1. HgAsO$_{3}$ [P$\bar{3}$1m, no. 162]: r2SCAN+D4 minimum VB1–VB2 splitting over states near the VBM 0.77 eV, smallest principal effective mass of holes 0.37 m_0, m$_{h}$* along the heaviest direction 1.90 m_0, energy separation to the next band at the valence band maximum 0.95 eV
2. NeAs$_{2}$ [P6$_{3}$/mmc, no. 194]: r2SCAN+D4 minimum VB1–VB2 splitting over states near the VBM 0.00 eV, smallest principal effective mass of holes 0.27 m_0, energy separation to the next band at the valence band maximum 0.00 eV, average in-plane electron effective mass 0.23 m_0
3. 2H-WSe$_{2}$: r2SCAN+D4 minimum VB1–VB2 splitting over states near the VBM 0.42 eV, smallest principal effective mass of holes 0.80 m_0, m$_{h}$* along the heaviest direction 0.94 m_0, energy separation to the next band at the valence band maximum 1.01 eV, average in-plane m$_{h}$* 0.80 m_0 [lab value: WSe2 (monolayer, P63/mmc): hole mass = 0.45 m_e (monolayer, temperature dependence of Shubnikov-de Haas oscillation amplitude)]
4. HfSe$_{2}$ [R$\bar{3}$m, no. 166]: r2SCAN+D4 minimum VB1–VB2 splitting over states near the VBM 0.00 eV, smallest principal effective mass of holes 0.25 m_0, m$_{h}$* along the heaviest direction 4.10 m_0, energy separation to the next band at the valence band maximum 0.00 eV, average in-plane electron effective mass 0.35 m_0
5. Bi2AlSe4Br [C2/m]: r2SCAN+D4 minimum VB1–VB2 splitting over states near the VBM 0.21 eV, smallest principal effective mass of holes 0.56 m_0, m$_{h}$* along the heaviest direction 2.43 m_0, energy separation to the next band at the valence band maximum 0.69 eV, average in-plane m$_{h}$* 0.58 m_0
6. SeS$_{2}$ [P$\bar{3}$m1, no. 164]: r2SCAN+D4 minimum VB1–VB2 splitting over states near the VBM 0.83 eV, smallest principal effective mass of holes 0.54 m_0, m$_{h}$* along the heaviest direction 1.55 m_0, energy separation to the next band at the valence band maximum 0.95 eV, average in-plane m$_{h}$* 0.54 m_0
7. ordered GeTe$_{0.8}$Se$_{0.2}$ [R3m, no. 160]: r2SCAN+D4 minimum VB1–VB2 splitting over states near the VBM 0.09 eV, smallest principal effective mass of holes 0.37 m_0, m$_{h}$* along the heaviest direction 1.14 m_0, energy separation to the next band at the valence band maximum 0.27 eV, N$_{v}$*K* (electrons) 9.2
8. NbSBr$_{2}$ [C2, no. 5]: r2SCAN+D4 minimum VB1–VB2 splitting over states near the VBM 0.58 eV, smallest principal effective mass of holes 18.39 m_0, energy separation to the next band at the valence band maximum 0.93 eV, energy separation between the CBM and the opposite-spin conduction band edge 0.00 eV, energy separation between the VBM and the opposite-spin valence band edge 0.00 eV, average in-plane electron effective mass 1.48 m_0
9. ordered In$_{0.25}$Ga$_{0.5}$Al$_{0.25}$Sb [Pmn2$_{1}$, no. 31]: r2SCAN+rVV10 minimum VB1–VB2 splitting over states near the VBM 0.07 eV, contrast in directionality between electrons and holes 16.6
10. IrTe$_{6}$Br$_{3}$ [R$\bar{3}$c, no. 167]: r2SCAN+D4 minimum VB1–VB2 splitting over states near the VBM 0.00 eV, smallest principal effective mass of holes 1.03 m_0, m$_{h}$* along the heaviest direction 1.19 m_0, energy separation to the next band at the valence band maximum 0.00 eV, energy separation between the CBM and the opposite-spin conduction band edge 0.00 eV, max(⟨m$_{e}$*⟩, ⟨m$_{h}$*⟩) 1.08 m_0
11. delafossite CuCrO$_{2}$: r2SCAN+U minimum VB1–VB2 splitting over states near the VBM 0.00 eV, smallest principal effective mass of holes 2.51 m_0, m$_{h}$* along the heaviest direction 9.59 m_0, energy separation to the next band at the valence band maximum 0.16 eV
12. HgBr$_{2}$ [R$\bar{3}$m, no. 166]: r2SCAN+D4 minimum VB1–VB2 splitting over states near the VBM 0.00 eV, smallest principal effective mass of holes 1.12 m_0, m$_{h}$* along the heaviest direction 1.87 m_0, energy separation to the next band at the valence band maximum 0.00 eV, average in-plane electron effective mass 0.30 m_0
13. NiMnIn$_{2}$O$_{6}$ [R3, no. 146]: r2SCAN+U minimum VB1–VB2 splitting over states near the VBM 0.00 eV, smallest principal effective mass of holes 2.31 m_0, m$_{h}$* along the heaviest direction 2.58 m_0, energy separation to the next band at the valence band maximum 0.29 eV
14. Li$_{2}$BiCuI$_{6}$ [R3, no. 146]: r2SCAN+D4 minimum VB1–VB2 splitting over states near the VBM 0.00 eV, smallest principal effective mass of holes 1.47 m_0, energy separation to the next band at the valence band maximum 0.00 eV, average in-plane m$_{h}$* 1.47 m_0
15. trirutile Cr$_{2}$TeO$_{6}$: r2SCAN+U minimum VB1–VB2 splitting over states near the VBM 0.00 eV, smallest principal effective mass of holes 3.79 m_0, m$_{h}$* along the heaviest direction 20.66 m_0, energy separation to the next band at the valence band maximum 0.09 eV, energy separation between the CBM and the opposite-spin conduction band edge 0.00 eV, energy separation between the VBM and the opposite-spin valence band edge 0.00 eV
16. LiLa$_{2}$FeO$_{6}$ [R$\bar{3}$, no. 148]: r2SCAN+U minimum VB1–VB2 splitting over states near the VBM 0.05 eV, smallest principal effective mass of holes 1.30 m_0, m$_{h}$* along the heaviest direction 4.91 m_0, energy separation to the next band at the valence band maximum 0.14 eV